crystal	symmetry	system	theory	remark	result	measured
YSc2InN4	Imma	Hg atom occupying an In lattice site (Hg_In), 1 in 4	DFT (r2SCAN)	-	lattice parameter a 6.565 Å; lattice parameter b 6.610 Å; lattice parameter c 9.337 Å; average distance from the dopant site to its 6 nearest neighbors 2.465 Å; change in cell volume per atom 0.688 %	-
1T-hafnium disulfide	P-3m1	Sr atom occupying a Hf lattice site (Sr_Hf), 1 in 9	r²SCAN+rVV10	-	lattice parameter a 3.709 Å; lattice parameter c 5.729 Å; average distance from the dopant site to its 6 nearest neighbors 2.828 Å; change in cell volume per atom 1.675 %	-
Cu2GeTe3 (copper germanium telluride)	Cm	-	DFT (PBEsol)	-	lattice parameter a 7.247 Å; lattice parameter b 12.56 Å; lattice parameter c 4.274 Å	-
Fe3Ge	Pm-3m	Mn substituting for Ge, 1 in 8	DFT (r2SCAN)	doubtful: the run may have ended in a false, metastable or unconverged electronic or spin state	lattice parameter a 3.666 Å; average distance from the dopant site to its 12 nearest neighbors 2.602 Å; change in cell volume per atom 0.016 %	-
tetragonal STO	I4/mcm	K atom occupying a Sr lattice site (K_Sr), 1 in 8	DFT (r2SCAN)	-	lattice parameter a 5.528 Å; lattice parameter c 7.818 Å; average distance from the dopant site to its 12 nearest neighbors 2.816 Å; change in cell volume per atom 0.234 %	-
TiVAl2	I4/mmm	-	DFT (r2SCAN)	-	lattice parameter a 3.873 Å; lattice parameter c 8.008 Å	-
AgZn3InS5	P1	Cl atom occupying a S lattice site (Cl_S) (site 5 of 10), 1 in 20	hybrid DFT (HSE06)	-	lattice parameter a 6.452 Å; lattice parameter b 6.886 Å; lattice parameter c 10.53 Å; average distance from the dopant site to its 4 nearest neighbors 2.675 Å; change in cell volume per atom 1.251 %	-
SrTa4O11	P6_322	-	DFT (PBEsol)	-	lattice parameter a 6.241 Å; lattice parameter c 12.36 Å	a = 6.254, c = 12.332 Å (295 K, diffraction)